{"formula": "WTa7", "sg": "Im-3m", "xc": "GGA-PBE", "volume [Å³ per atom]": 17.9}
{"formula": "CaIrO3-type CoNaF3", "xc": "GGA-PBEsol", "volume [Å³ per atom]": 11.2, "measured": "CoNaF3 (Pnma): volume = 11.83 Å³/atom (293 K, diffraction)"}
{"formula": "wurtzite aluminum nitride", "xc": "r²SCAN", "volume [Å³ per atom]": 10.4, "measured": "volume = 10.43 Å³/atom (diffraction)"}
{"formula": "GaAlMg3O6", "sg": "R3m", "xc": "GGA-PBE", "volume [Å³ per atom]": 11.4}
{"formula": "trigonal Te", "sg": "P3121", "case": "-1% biaxial strain in the (0001) plane", "xc": "PET-MAD-S 1.6+D3(BJ) (machine-learned potential)", "volume [Å³ per atom]": 34.5, "measured": "unstrained Te (P3121): volume = 33.99 Å³/atom (diffraction)"}
{"formula": "CuZnSi", "sg": "P-62m", "xc": "SevenNet-0 (machine-learned potential)", "volume [Å³ per atom]": 14.5}
{"formula": "Ti3ZrSi8", "sg": "Cm", "xc": "GGA-PBE", "volume [Å³ per atom]": 15.0}
{"formula": "beta-lithium aluminide", "xc": "LDA", "volume [Å³ per atom]": 15.3}